Simulation summary

compound & symmetry & system & theory & remark & result & experiment \\
\hline
GaNb$_{2}$ & I4/mmm & - & DFT-PBEsol & - & elastic constant C13 116.1 GPa; elastic constant C33 291.3 GPa; elastic constant C44 60.19 GPa; Poisson's ratio (Hill average) 0.321; longitudinal speed of sound in a polycrystal 5.610 km/s; transverse speed of sound in a polycrystal 2.878 km/s & - \\
Au$_{2}$Ni$_{3}$Zn$_{3}$ & P$\bar{4}$m2 & uniaxially strained by +1.5% along [001] & DFT-r2SCAN & - & computed band gap 0.00 eV & - \\
SnSiC2 & Pmm2 & - & r2SCAN+rVV10 & doubtful & mean Fermi velocity 6.537 10⁵ m/s & - \\
AgBiCoIn & Pmn2$_{1}$ & -2.25% [100] uniaxial strain, lateral dimensions fixed & TM & - & density of states within about 0.2 eV of the Fermi level 0.576 states/eV per atom & - \\
CrOsW & Imma & - & DFT-r2SCAN & - & density of states within about 0.2 eV of the Fermi level 0.830 states/eV per atom & - \\
NiB4 & R-3m & - & DFT-HSE06 & - & elastic constant C33 537.0 GPa; elastic constant C44 228.9 GPa; Poisson's ratio (Hill average) 0.226; longitudinal speed of sound in a polycrystal 10.30 km/s; transverse speed of sound in a polycrystal 6.126 km/s; elastic Debye temperature 1046 K & - \\
F$_{6}$HgRb$_{2}$Ru & Fm$\bar{3}$m & - & SevenNet-l3i5 (machine-learned potential) & - & formation energy -2.03 eV/atom & - \\
PbMgSSe & P2/m & - & PET-OMAD-S (machine-learned potential) & without LO-TO splitting & highest zone-center phonon 240 cm-1 & - \\
Cu2ZnGeS4 & Ama2 & - & DFT-HSE06 & - & longest distance from Ge to its first shell of neighbours 2.285 Å & - \\
ZrSnPtS6 & P3m1 & +1% biaxial strain in the (0001) plane, other dimensions held & r2SCAN+D3(BJ) & - & hole mass (harmonic mean over directions) 1.551 m_e; energy relative to the unstrained cell 2.499 meV/atom; mean in-plane stress, positive in tension 1.937 GPa & - \\
FeZn$_{6}$ & Fm$\bar{3}$m & in the ferromagnetic phase & MS-B86bl & doubtful & spin polarisation near the Fermi level 15.22 % & - \\
MnPd$_{8}$ & I4/mmm & - & HSE03 & - & computed band gap 0.00 eV & - \\
CsS$_{2}$Tm & P6$_{3}$/mmc & - & DFT-r2SCAN & - & computed band gap 0.19 eV & - \\
CPbTa$_{3}$ & Cmcm & - & DFT-PBEsol & - & density of states within about 0.2 eV of the Fermi level 0.536 states/eV per atom; shear modulus (Hill average) 62.51 GPa; Young's modulus (Hill average) 165.7 GPa; Poisson's ratio (Hill average) 0.325; longitudinal speed of sound in a polycrystal 3.984 km/s; transverse speed of sound in a polycrystal 2.028 km/s & - \\
C$_{4}$N$_{5}$S$_{3}$ & P$\bar{1}$ & - & HSE06+D3(BJ) & - & formation energy 0.35 eV/atom & - \\
tetragonal strontium stannate & I4/mcm & -1.5% (001) biaxial strain & DFT-HSE06 & - & volume 13.0 Å³/atom & unstrained SrSnO3 (Pnma): volume 13.13 Å³/atom (diffraction) \\